DFT results

With DFT (PBEsol), we obtain for TiRb2BrCl5 (I4mm, #107) (uniaxial [110] strain of +2.25%) a volume of 28.0 Å³ per atom.
With DFT (r2SCAN), we obtain for CO2 (P21/c) a volume of 7.4 Å³ per atom. Experimentally, CO2 (Pa-3) has a volume of 14.82 Å³/atom (150 K, diffraction).
With DFT (r2SCAN), we obtain for W8Ta2Hf (C2/m, #12) a volume of 16.6 Å³ per atom.
Calculations on MnLiAs (P4/nmm, #129) with DFT (PBEsol) (remark: not the ground state) yield a volume of 15.0 Å³ per atom.
Calculations on Sr12Si3GeO4 (Pm, #6) (uniaxial [001] strain of -3%) with DFT (r2SCAN) yield a volume of 25.3 Å³ per atom.
Calculations on ZnPbSeTe (P2/m, #10) with PET-OMat-S (machine-learned potential) yield a volume of 27.0 Å³ per atom.
Calculations on Mg2PN3 (Cmc21, #36) with MACE-MPA-0 (machine-learned potential) yield a volume of 11.0 Å³ per atom. In the lab, it shows a volume of 10.87 Å³/atom (diffraction).
With GFN1-xTB (tight binding), we obtain for Ti4HfN5 (Immm, #71) a volume of 9.3 Å³ per atom.
Calculations on Ar (Fm-3m, #225) (at 4.5 gigapascals) with optB86b-vdW yield a volume of 25.4 Å³ per atom.
With DFT (r2SCAN), we obtain for VCu3 (P63/mmc) a volume of 12.5 Å³ per atom.
With EAM (force field), we obtain for Al8W (I4/mmm, #139) (biaxial ε∥ = +1%, (001) plane) (remark: doubtful: it relaxed to a cell whose proportions differ from the given one's by over 8%) a volume of 16.8 Å³ per atom.
With rev-vdW-DF2, we obtain for InB4P3N2 (R3m, #160) a volume of 11.3 Å³ per atom.